{"formula": "CsPdBr3", "sg": "C2/m", "xc": "M06-SX", "computed smallest direct gap [eV]": 3.147}
{"formula": "zirconium diphosphide (ZrP2)", "sg": "P6/mmm", "case": "in the ZrGa2 lattice", "xc": "HISS", "computed band gap [eV]": 0.0}
{"formula": "MgGeP2", "sg": "I-42d", "xc": "PBEsol", "remark": "doubtful", "static dielectric constant": 12}
{"formula": "Nb4CN3", "sg": "Pm", "xc": "HSE06", "computed band gap [eV]": 0.0}
{"formula": "cubic Laves phase LuIr2", "xc": "rMS-RPBEl", "formation energy [eV per atom]": -0.8}
{"formula": "Sr2AuP", "sg": "R3m", "xc": "PET-MAD-S 1.6 (machine-learned potential)", "lowest optical phonon at the zone centre (negative if imaginary) [cm⁻¹]": 62.76, "mean lattice thermal conductivity at 300 K [W/(m K)]": 1.291, "lattice thermal conductivity across the c axis at 300 K [W/(m K)]": 1.297, "lattice thermal conductivity along the c axis at 300 K [W/(m K)]": 1.279, "mean lattice thermal conductivity at 300 K with a single isotope of each element [W/(m K)]": 1.291}
{"formula": "sphalerite zinc telluride", "xc": "PET-MAD-S 1.6 (machine-learned potential)", "volume [Å³ per atom]": 29, "measured": "volume 28.22 Å³/atom (diffraction)"}
{"formula": "MgCaScIn", "sg": "F-43m", "xc": "r²SCAN", "density of states within about 0.2 eV of the Fermi level [states/eV per atom]": 0.585, "mean Fermi velocity [10⁵ m/s]": 3.359, "Drude plasma energy (mean over directions) [eV]": 2.688, "resistivity times mean free path, ρλ (mean over directions) [10⁻¹⁶ Ω m²]": 25.55}
{"formula": "MoCo", "sg": "P4/mmm", "case": "-1% biaxial strain parallel to (001)", "xc": "HSE06", "computed band gap [eV]": 0.0}
{"formula": "BaSrScSbO6", "sg": "Cm", "xc": "r²SCAN", "highest zone-centre vibration of the computed cell [cm⁻¹]": 775.1}
{"formula": "Rb2SrCdAs2", "sg": "P-4m2", "xc": "PET-MAD-S 1.6 (machine-learned potential)", "formation energy [eV per atom]": -0.8}
{"formula": "Tl2InH3F6", "sg": "C2/m", "xc": "PET-MAD-S 1.6 (machine-learned potential)", "formation energy [eV per atom]": -1.8}
{"formula": "Na", "sg": "Im-3m", "xc": "PBEsol", "electron-phonon coupling constant λ": 0.198, "electrons' mean free path at 300 K [nm]": 37.46, "measured": "electron–phonon coupling constant 0.16 (empirical, from tunnelling, Tc and specific heat)"}
{"formula": "MgScCoNi3", "sg": "R3m", "xc": "LDA", "remark": "doubtful: it includes the strain energy of another functional's geometry", "energy of mixing from MgScNi4 and MgScCo4 in the F-43m structure [meV/atom]": 32.03}
{"formula": "HfCu2In", "sg": "Fm-3m", "xc": "r²SCAN", "lattice constant a [Å]": 6.349, "density [g/cm³]": 10.91, "mean distance to the nearest neighbour [Å]": 2.749, "measured": "a = 6.351 Å (single crystal, single-crystal X-ray diffraction)"}
{"formula": "VMo2CrO6", "sg": "R3", "case": "under 6 GPa", "xc": "HSE12s", "density of states within about 0.2 eV of the Fermi level [states/eV per atom]": 0.317}
{"formula": "SnGeSi", "sg": "Imm2", "xc": "PBEsol", "density of states within about 0.2 eV of the Fermi level [states/eV per atom]": 0.461, "mean Fermi velocity [10⁵ m/s]": 11.81}
{"formula": "Rh3Ag", "sg": "Cmmm", "xc": "HSE06", "computed band gap [eV]": 0.0}
{"formula": "Fe2Rh4SnPb", "sg": "Cmmm", "xc": "HSE06", "density of states within about 0.4 eV of the Fermi level [states/eV per atom]": 0.241, "spin polarisation near the Fermi level [%]": -9.09, "highest zone-centre vibration of the computed cell [cm⁻¹]": 233.7, "largest spin moment on one atom [μB]": 3.622, "energy of mixing from FeRh2Sn and FeRh2Pb in the I4/mmm structure [meV/atom]": 2.040}
{"formula": "Cu3RhAl4", "sg": "Cmmm", "xc": "PET-OMat-S (machine-learned potential)", "bulk modulus [GPa]": 134}
{"formula": "Ag2CdSiSe2Te2", "sg": "C2", "xc": "mBJ", "hole mass (harmonic mean over directions) [m_e]": 1.048}
{"formula": "Sn3GeS2Se6", "sg": "P3m1", "case": "uniaxial strain ε = +1.2% along [1-100]", "xc": "r2SCAN+D3(BJ)", "volume [Å³ per atom]": 25}
{"formula": "AgGeSb", "sg": "P6_3mc", "xc": "r2SCAN+SOC", "computed band gap [eV]": 0.0}
{"formula": "NiSn", "sg": "P6_3/mmc", "case": "in the PtSn lattice", "xc": "r²SCAN", "lowest optical phonon at the zone centre (negative if imaginary) [cm⁻¹]": 83.04}
{"formula": "Zn3Se2Te", "sg": "Imm2", "case": "-3% biaxial strain parallel to (001)", "xc": "LC-ωPBE", "computed band gap [eV]": 6.7}
{"formula": "CsK2Sb", "sg": "Fm-3m", "xc": "DD-RSH-CAM", "computed smallest direct gap [eV]": 1.663, "measured": "band gap 1.0 eV"}
{"formula": "Fe2CoPtNi2", "sg": "P4mm", "case": "-1.6% biaxial strain parallel to (110)", "xc": "HISS", "remark": "doubtful: it relaxed to a cell whose proportions differ from the given one's by over 8%", "computed band gap [eV]": 0.0}
{"formula": "MgCdSTe", "sg": "P3m1", "xc": "PET-OMat-S+D3(BJ) (machine-learned potential)", "remark": "without LO-TO splitting", "highest zone-center phonon [cm⁻¹]": 352}
{"formula": "hafnium(IV) telluride (HfTe2)", "sg": "P6_3mc", "xc": "N12", "density of states within about 0.2 eV of the Fermi level [states/eV per atom]": 0.295}
{"formula": "KRbCu2ZrTe4", "sg": "P2", "xc": "AM05", "computed smallest direct gap [eV]": 1.366}
{"formula": "RhSn2", "sg": "Fm-3m", "case": "+2% biaxial strain parallel to (001)", "xc": "PBEsol", "volume [Å³ per atom]": 21, "measured": "unstrained RhSn2 (I4/mcm): volume 19.37 Å³/atom (diffraction)"}
{"formula": "BaGaSi", "sg": "Pmmm", "xc": "r²SCAN", "formation energy [eV per atom]": -0.6}